* KCa4AsO3 in P-6m2: HSE06@PBE calculated band-gap energy 2.0 eV
* SnCd2Se2Te in P3m1, under 6 GPa pressure: DFT-r2SCAN calculated band-gap energy 0.0 eV
* HfSSe, free-standing 2D crystal, -0.8% uniaxial strain along the shortest lattice vector: DFT-HSE06 calculated band-gap energy 1.3 eV
* Ti2PbCN2 in P3m1: DFT-PBEsol calculated band-gap energy 0.0 eV
* Cd3Zn2S5 in R3m: DFT (LDA) calculated band-gap energy 0.9 eV
* Mg2MoN2Cl in P-6m2: revPBE calculated band-gap energy 0.0 eV
* fluorite calcium difluoride, uniaxial [001] strain of +2%: HSE06@PBE calculated band-gap energy 9.4 eV [experiment: unstrained CaF2 (Fm-3m): band gap 11.8 eV]
* Ca3In2As4 in Pnnm, biaxially strained by -3% in the (010) plane: HSEsol calculated band-gap energy 0.9 eV
* germanium(II) selenide (GeSe) in Fm-3m, using the SnSe cell parameters: vdW-DF2 calculated band-gap energy 0.8 eV [experiment: unstrained GeSe (Pnma): band gap 1.0 eV (single crystal, optical absorption)]
* GeSi4C5 in R3m, on the lattice of SnSi4C5: GFN1-xTB (tight binding) calculated band-gap energy 2.4 eV
* zircon-type ZrSiO4, (100) biaxial strain, ε_∥ = +1.5%, ε_⊥ = 0: SCAN calculated band-gap energy 5.0 eV [experiment: unstrained ZrSiO4 (I41/amd): band gap 7.1 eV (estimate from synchrotron-excited luminescence spectra)]
* CdZnF4 in Cmmm, at 3 GPa: GLLB-SC calculated band-gap energy 6.0 eV
* KLaHf2Se6 in P4/mmm, using the KLaRu2Se6 cell parameters: BLYP calculated band-gap energy 0.0 eV
* KLaSn2O6 in P4/mmm, biaxially strained by -1.6% in the (100) plane: PBEsol+D3 calculated band-gap energy 1.5 eV
* CoFe in Pm-3m, uniaxial [111] strain of +3%: DFT-PBEsol calculated band-gap energy 0.0 eV [experiment: unstrained CoFe (phase not stated): band gap 0 eV (metallic, no gap)]
* Tl3SbS3 in R3m: GW (G₀W₀@PBEsol) calculated band-gap energy 1.7 eV [experiment: band gap 1.78 eV (optical spectroscopy)]
* B1 magnesium monoxide, biaxially strained by +2.4% in the (111) plane: PW91 calculated band-gap energy 4.0 eV [experiment: unstrained MgO (rock-salt, Fm-3m): band gap 7.8 eV (approximate)]
* CaCdS2O8 in Amm2: PBE0@PBE calculated band-gap energy 6.3 eV
* InAlAsP in Pmm2, uniaxial [100] strain of -1%: DFT-PBE calculated band-gap energy 0.8 eV
* WMoS4 in Pm, +1% biaxial strain in the (001) plane, other dimensions held: HSE06@PBE calculated band-gap energy 1.3 eV [experiment: unstrained WMoS4 (alloy, P63/mmc): band gap 1.4 eV (photoluminescence at ambient conditions)]
* PbTiO4 in Cmmm, on the lattice of PbGeO4: LDA (VWN) calculated band-gap energy 1.1 eV
* SnHfSi2O8 in Cmmm: HSEsol calculated band-gap energy 4.3 eV
* WTiV2Se8 in C2/m: r2SCAN+rVV10 calculated band-gap energy 0.0 eV
* Sc5In2N7 in I4/mmm: DFT-PBE calculated band-gap energy 0.3 eV
* lanthanum aluminium oxide (LaAlO3) in Imma, +2.25% [100]/[010] shear strain: HSE06@PBE calculated band-gap energy 5.9 eV [experiment: unstrained LaAlO3 (R-3c): band gap 5.6 eV (single crystal, optical measurement)]
* GdFeO3-type monostrontium ruthenate, biaxially strained by +2.4% in the (100) plane: PBE+D2 calculated band-gap energy 0.0 eV [experiment: unstrained SrRuO3 (Pnma): band gap 0 eV (a metal, no gap)]
* GaB3N2P2 in Pmm2, at 2 GPa: optB86b-vdW calculated band-gap energy 0.5 eV
* Ge2As2Te5 in P-3m1, uniaxial [11-20] strain of -0.5%: rev-vdW-DF2 calculated band-gap energy 0.3 eV
* Sn4SSeTe2 in Pm, biaxially strained by +1.6% in the (001) plane: DFT (LDA) (remark: doubtful: it relaxed to a cell whose proportions differ from the given one's by over 8%) calculated band-gap energy 0.0 eV
* carbon (C) in R-3m, biaxially strained by -1.2% in the (0001) plane: TPSS calculated band-gap energy 0.0 eV [experiment: unstrained C (phase not stated): band gap 5.48 eV (0 K, indirect)]
* ditantalum pentoxide (Ta2O5) in Cmcm: DFT-HSE06 calculated band-gap energy 4.6 eV [experiment: Ta2O5 (phase not stated): band gap 4.1 eV (approximate value)]
* HfWSi in F-43m: DFT-r2SCAN calculated band-gap energy 0.0 eV